Simulation summary

Cs2BaF4 (space group Cmce, no. 64) was studied in r²SCAN+rVV10, where its net magnetization equals 0.00 μB/atom. WO2I2 (space group Pnma, no. 62) was studied in r²SCAN+rVV10, where its shear elastic modulus equals 22 GPa and its elastic modulus equals 56 GPa. Within r2SCAN, CsGaO2 (space group Fd-3m, no. 227) is found to have a computed Eg^dir of 3.84 eV. Within r2SCAN, V2O5 (space group Cc, no. 9) is found to have a computed Eg^dir of 2.10 eV. Experimentally, V2O5 (Pmmn) has a smallest direct gap of 2.3 eV (powder, diffuse reflectance). RbGdS2 (space group R-3m) was studied in PBE, where its ΔHf equals -1.87 eV per atom. RbZnAs (space group P6_3/mmc, no. 194) was studied in PBE, where its net magnetization equals 0.00 μB/atom. Mn4CrS5 (space group I-4, no. 82) was studied in r²SCAN+rVV10, where its ΔHf equals -0.99 eV per atom. Within r2SCAN, LuCd2Al (space group Fm-3m, no. 225) is found to have a ΔHf of -0.12 eV per atom. Within r²SCAN+rVV10, KAgCl2 (space group P63mc) is found to have a net magnetization of 0.00 μB/atom. Within r²SCAN+U+rVV10, Be2CoBO3F3 (space group Cm, no. 8) is found to have a maximum local moment m_max of 2.59 μB, a magnetization of 0.00 T and a min(E_non-FM) − EFM of -2 meV per magnetic atom. Ba2ThSnO6 (space group R-3, no. 148) was studied in HSEsol, where its computed Eg^dir equals 6.29 eV, its computed band gap with SOC equals 5.43 eV, its ρ equals 7.62 g cm⁻³ and its E_compound − E_competing phases equals 43 meV per atom. Cs2ZnSn (space group Pmma, no. 51) was studied in r2SCAN, where its net magnetization equals 0.00 μB/atom. Within r2SCAN, KTaO2(TeO3) (space group P2_1/m, no. 11) is found to have a computed Eg^dir of 3.61 eV. Na2VP2 (space group P-4m2, no. 115) was studied in r2SCAN, where its computed energy band gap equals 0.00 eV. Cs2KGdI6 (space group P2_1/c, no. 14) was studied in PBE, where its ρ equals 3.91 g cm⁻³, its E_compound − E_competing phases equals -5 meV per atom and its energy of cohesion equals 2.92 eV per atom. Within r²SCAN+D4, Ge2TeSe (space group P6_3mc, no. 186) is found to have a net magnetization of 0.00 μB/atom. Cs2ScInBr6 (space group Fm-3m, no. 225) (start: r²SCAN) was studied in GW (G₀W₀@r²SCAN), where its computed energy band gap equals 4.14 eV. Eu(OH)Br2 (space group Pmmn, no. 59) was studied in r2SCAN (remark: the magnetic order is undecided), where its maximum local moment m_max equals 6.09 μB, its magnetization equals 0.64 T, its modulus of the electron spin polarization P(EF) equals 100 % and its min(E_non-FM) − EFM equals 1 meV per magnetic atom. Sc3C2Cl (space group P6_3/mmc, no. 194) was studied in r²SCAN+rVV10, where its mean atomic volume equals 14.8 Å³ per atom. Sr2Nb5O9 (space group P4/mmm, no. 123) was studied in PBE, where its incompressibility equals 182 GPa. Within PBE, Pb2GaTaO6 (space group R3, no. 146) is found to have a computed Eg^dir of 2.94 eV. chalcopyrite GaAlAs2 (space group I-42d, no. 122) was studied in GLLB-SC, where its computed Eg,dir − Eg (GLLB-SC) equals 0.00 eV. Nb2MoPt (space group Ama2, no. 40) was studied in r2SCAN, where its ΔHf equals -0.35 eV per atom. RhRu2Sb3S3 (space group Pc, no. 7) was studied in PBE, where its ΔHf equals -0.45 eV per atom.